Simulation summary

Zn2MgS3 [Imm2, #44]
functional: GGA-PBEsol
softest optical mode frequency at q = 0 (negative if unstable): 84.94 cm^-1
direction-averaged lattice contribution to the thermal conductivity at 300 K: 16.51 W/m-K
orientation-averaged phonon thermal conductivity at 300 K for isotopically pure material: 17.07 W/m-K

caesium hexafluorocobaltate(IV) (Cs2CoF6) [Fm-3m, #225]
functional: PBEsol+SOC
density of states within about 0.4 eV of the Fermi energy: 0.482 states/eV per atom
highest spin moment of any atom: 0.799 μ_B
maximum absolute site-resolved orbital moment m_orb: 0.204 μ_B

Ag2TaAsO6 [P-1]
functional: SevenNet-l3i5 (machine-learned potential)
formation energy from the elements: -1.4 eV per atom

SnNa2GeI6 [R3, #146]
functional: PET-MAD-S 1.6 (machine-learned potential)
elastic stiffness constant C44: 5.98 GPa
Poisson's ratio (Hill): 0.184
longitudinal sound velocity vl (polycrystalline): 1.737 km/s
transverse elastic wave velocity in the polycrystal: 1.081 km/s
θD from elastic constants: 103.7 K

ZnHfS2O [Cc]
functional: GGA-PBEsol
remark: doubtful: the cell and its end members may not have kept one structure
ΔE_mix vs. R3c ZnHfO3 and R3c ZnHfS3: -5.951 meV atom⁻¹

In2Te2BrI [Cm, #8]
functional: HSE06+D3
a: 16.13 Å
b lattice parameter: 4.390 Å
unit-cell parameter c: 7.536 Å
ρ: 4.848 g/cc
average nearest-neighbor distance: 2.668 Å
β (conventional cell): 117.4 deg

HfBi2SrO6 [R3, #146], at 3 GPa
functional: r2SCAN+D3(BJ)
theoretical minimum direct band gap: 3.524 eV

Na2KSb [Fm-3m, #225], -0.8% biaxial strain in the (001) plane
functional: GGA-PBEsol
softest optical mode frequency at q = 0 (negative if unstable): 90.13 cm^-1
direction-averaged lattice contribution to the thermal conductivity at 300 K: 1.296 W/m-K
in-plane (⊥ c) lattice thermal conductivity at 300 K: 1.290 W/m-K
c-axis lattice thermal conductivity at 300 K: 1.310 W/m-K
orientation-averaged phonon thermal conductivity at 300 K for isotopically pure material: 1.298 W/m-K

RbAg2CuS2 [I4/mmm]
functional: optB88-vdW
softest optical mode frequency at q = 0 (negative if unstable): -54.78 cm^-1

Al3GaAs4 [Amm2, #38]
functional: GLLB-SC
theoretical minimum direct band gap: 1.931 eV
measured: Ga0.25Al0.75As (alloy, F-43m): smallest direct gap = 2.42 eV (300 K, Schottky barrier photoresponse)

cadmium carbodiimide (CdCN2) [I-42d, #122]
functional: r²SCAN
V/N: 17 Å^3/atom
measured: CdCN2 (R-3m): volume = 13.10 Å³/atom (diffraction)

ScInN2 [P2/m]
functional: GGA-PBEsol
V/N: 12 Å^3/atom